Pb$_{4}$SnS$_{4}$Te [R3m] was studied in PBEsol, where its formation enthalpy equals -0.49 eV atom⁻¹.
TiRuCo2Si5 [P3m1] was studied in r²SCAN, where its formation enthalpy equals -0.43 eV atom⁻¹.
Within r²SCAN, ZrRuCoMg [F-43m] is found to have a formation enthalpy of -0.19 eV atom⁻¹.
Zr$_{2}$MoSb [P4/mmm] was studied in PBEsol, where its formation enthalpy equals -0.37 eV atom⁻¹.
Within WC, ordered SnSe$_{0.8}$Te$_{0.2}$ [I4/mmm] (remark: doubtful: it includes the strain energy of another functional's geometry) is found to have a formation enthalpy of -0.40 eV atom⁻¹.
TiAg [Pm-3m] was studied in r2SCAN-L, where its formation enthalpy equals 0.15 eV atom⁻¹. Measurements on TiAg (P4/nmm) find a formation enthalpy of -0.01658 eV/atom (powder, direct synthesis calorimetry).
Within r²SCAN, BaAu$_{3}$Ga [I4mm] is found to have a formation enthalpy of -0.63 eV atom⁻¹.
Ti$_{5}$Ta [P-62m] was studied in RPA@r2SCAN, where its formation enthalpy equals 0.06 eV atom⁻¹.
Within PBEsol, Sc$_{2}$NiAg [P4/mmm] is found to have a formation enthalpy of -0.40 eV atom⁻¹.
Ta4TiPt3 [Cmmm] was studied in LDA (remark: doubtful: it includes the strain energy of another functional's geometry), where its formation enthalpy equals -0.51 eV atom⁻¹.
La$_{2}$ScTe [R-3m] was studied in LAK (remark: doubtful: it includes the strain energy of another functional's geometry), where its formation enthalpy equals -0.62 eV atom⁻¹.
Within PBEsol, Zr$_{2}$TiBi [Cmcm] is found to have a formation enthalpy of -0.17 eV atom⁻¹.
Within SevenNet-l3i5 (machine-learned potential), rhombohedral perovskite LaCuO$_{3}$ is found to have a formation enthalpy of -2.01 eV atom⁻¹.
Within vdW-DF-cx, PtPdAgIn [Pmmm] (remark: doubtful: it includes the strain energy of another functional's geometry) is found to have a formation enthalpy of -0.33 eV atom⁻¹.
C$_{3}$F$_{5}$AuClN [P2$_{1}$/m] was studied in LDA (remark: doubtful: it includes the strain energy of another functional's geometry), where its formation enthalpy equals -1.00 eV atom⁻¹.
Pb6SiGeO2 [P4/mmm] was studied in r²SCAN, where its formation enthalpy equals -0.12 eV atom⁻¹.
ordered Sb$_{2}$S$_{1.5}$SeTe$_{0.5}$ [P3m1] was studied in MACE-MPA-0+D3(BJ) (machine-learned potential), where its formation enthalpy equals -0.29 eV atom⁻¹.
Rb$_{4}$HfS$_{4}$ [I-42m] was studied in PET-OMat-S (machine-learned potential), where its formation enthalpy equals -1.32 eV atom⁻¹.
Sr$_{2}$AgBi [Pm-3m] was studied in PET-OMat-S (machine-learned potential), where its formation enthalpy equals -0.56 eV atom⁻¹.
Within PET-OMat-S (machine-learned potential), Co$_{3}$SiGe$_{2}$ [P-3m1] is found to have a formation enthalpy of -0.13 eV atom⁻¹.
Ga$_{4}$B$_{3}$As$_{7}$ [R3m] was studied in r²SCAN, where its formation enthalpy equals -0.09 eV atom⁻¹.
Zr$_{2}$NbCo$_{2}$ [Immm] was studied in optB88-vdW, where its formation enthalpy equals -0.30 eV atom⁻¹.
In6N3PAs2 [P3m1] (P3m1 order with 17% unlike pairs) was studied in r²SCAN, where its formation enthalpy equals -0.03 eV atom⁻¹.
Within RPA@PBEsol, Ti3Si [Fm-3m] (remark: doubtful: it includes the strain energy of another functional's geometry) is found to have a formation enthalpy of -0.27 eV atom⁻¹.
RuNi2Si4 [R-3m] was studied in PBEsol, where its formation enthalpy equals -0.43 eV atom⁻¹.
PdCuPTe$_{2}$ [Cmc2$_{1}$] was studied in PBEsol, where its formation enthalpy equals -0.16 eV atom⁻¹.
Within r²SCAN, LaVGeN [P4/nmm] is found to have a formation enthalpy of -0.90 eV atom⁻¹.
Within MACE-MPA-0 (machine-learned potential), Cs$_{3}$In$_{3}$As$_{2}$ [R-3m] is found to have a formation enthalpy of -0.17 eV atom⁻¹.
Within r²SCAN, Nb$_{2}$CoNiSi$_{2}$ [R-3m] is found to have a formation enthalpy of -0.07 eV atom⁻¹.
TaCo$_{4}$Au [F-43m] was studied in PBEsol, where its formation enthalpy equals -0.13 eV atom⁻¹.
Cd$_{2}$CoC$_{10}$N$_{4}$O$_{8}$H$_{14}$Cl$_{4}$ [P-1] was studied in HSE06, where its formation enthalpy equals -0.68 eV atom⁻¹.
Within PBEsol, Ge$_{2}$HgS$_{2}$Te [P-3m1] is found to have a formation enthalpy of -0.12 eV atom⁻¹.